## monoclinic Mn-Fe-Co compound Mn₂Fe₃Co₂ [Cm, #8], +3.6% [010]/[001] shear strain
DFT (PBEsol) results
magnetic moment per atom: 1.69 μB/atom

## trigonal Zn₂PbSe₂Te [P3m1, #156]
DFT (r2SCAN) results
effective mass of electrons: 0.71 m_0

## Ba3CaS4 [P4/mmm]
hybrid DFT (HSE06) results
cell volume per atom: 30.7 A^3/atom

## monoclinic strontium tungsten oxide SrWO₄ [P2/c, #13], uniaxial strain ∥ [001]: -1.5%
DFT (PBEsol) results
direction-averaged hole mass m_h (harmonic mean): 1.766 m_0
strain energy: 1.347 meV per atom
tension-positive uniaxial stress: -1.892 GPa

## trigonal titanium tin zirconium sulfide TiSnZrS₆ [P3̄1c, #163]
MS-PBEl results
direction-averaged hole mass m_h (harmonic mean): 0.824 m_0

## tetragonal Mn-Ni-Ga compound MnNi₂Ga₃ [P4/mmm, #123], fixed MnNi₂Al₃ cell
hybrid DFT (HSE06) results
density of states within about 0.4 eV of the Fermi energy: 0.303 states/eV per atom
largest single-site spin moment (m_max): 3.885 Bohr magnetons

## orthorhombic Y-Ni-Ga compound YNi₂Ga₂ [Fddd, #70]
DFT-LDA results
theoretical electronic band gap: 0.00 eV

## monoclinic yttrium scandium gallium selenide Y₃ScGa₂Se₆ [Cm, #8], (100)-plane biaxial strain: +0.8%
hybrid DFT (HSE06) results
density of states within about 0.4 eV of the Fermi energy: 0.398 states/eV per atom
strain energy: 0.956 meV per atom
direction-averaged in-plane stress σ_ip (positive for tension): 0.795 GPa

## NbN [Fm-3m]
DFT (r2SCAN) results
cell volume per atom: 10.7 A^3/atom
expt.: volume 10.57 Å³/atom (diffraction)

## orthorhombic W-Re-Mo-Sn compound W₄ReMo₃Sn₄ [Amm2, #38], (100)-plane biaxial strain: +0.75%
DFT (r2SCAN) results
unit-cell edge length a: 4.478 angstrom
unit cell dimension b: 4.533 angstrom
c lattice constant: 22.16 angstrom
mass density: 12.44 g/cm^3
average nearest-neighbor distance: 2.740 angstrom
d_min(Re–first shell): 2.655 angstrom

## tetragonal platinum sulfide Pt₄S [P4̄2₁c, #114]
LDA+SOC results
density of states within about 0.2 eV of the Fermi energy: 0.512 states/eV per atom

## orthorhombic magnesium vanadium oxide MgVO₃ [Cmcm, #63], (010)-plane biaxial strain: -3%
DFT (r2SCAN) results
unit-cell edge length a: 5.090 angstrom
unit cell dimension b: 10.37 angstrom
c lattice constant: 5.069 angstrom
mass density: 3.061 g/cm^3
average nearest-neighbor distance: 1.818 angstrom
d_min(O–first shell): 1.664 angstrom

## Sr3Fe3Si2NbO14 [P321], spins 120° order
DFT (r2SCAN) results
relative energy ΔE (FM start = 0): -37.97 meV per Fe atom

## ZnPbHg4S2Se4 [Cm]
r2SCAN0 results
theoretical direct gap E_g,dir: 2.156 eV

## monoclinic AuAsSe [P2₁/m, #11], at 4.5 GPa
hybrid DFT (HSE06) results
theoretical electronic band gap: 0.00 eV

## cubic ordered Sr₀.₇₅Ca₀.₂₅O [Pm3̄m, #221]
DFT (PBEsol) results
isotropic Poisson ratio (VRH): 0.234
aggregate compressional wave velocity V_P: 6.225 km/s
shear sound speed (polycrystalline): 3.670 km/s
Debye temperature from elastic constants: 478.8 K

## Sn4Se3Te, sheet
SCAN+rVV10 results
electron affinity (EA): 3.36 eV

## Bi2In2Te3S3 [Pm]
r2SCAN+D3(BJ) results
formation energy per atom: -0.45 eV atom⁻¹

## trigonal thallium nickel gallium fluoride TlNiGaF₆ [P312, #149]
DFT-LDA results
largest single-site spin moment (m_max): 1.625 Bohr magnetons

## tetragonal chromium vanadium niobium nitride CrV₂NbN₄ [I4̄m2, #119]
PET-OMat-S (machine-learned potential) results
cell volume per atom: 9.5 A^3/atom

## triclinic C₈H₉FN₂O₃ [P1̄, #2]
r2SCAN+D3(BJ) results
formation energy per atom: -0.47 eV atom⁻¹

## CuPTe3 [P42/mnm]
MACE-MPA-0 (machine-learned potential) results
lowest zone-center optical phonon frequency (negative if imaginary): 18.00 1/cm

## tetragonal lanthanum aluminum oxide LaAlO [P4/nmm, #129]
DFT (r2SCAN) results
remark: without LO-TO splitting
highest Γ-point phonon frequency: 453 1/cm

## Cs2AgBiBr6 [Fm-3m]
r2SCAN+D3(BJ) results
cell volume per atom: 35.7 A^3/atom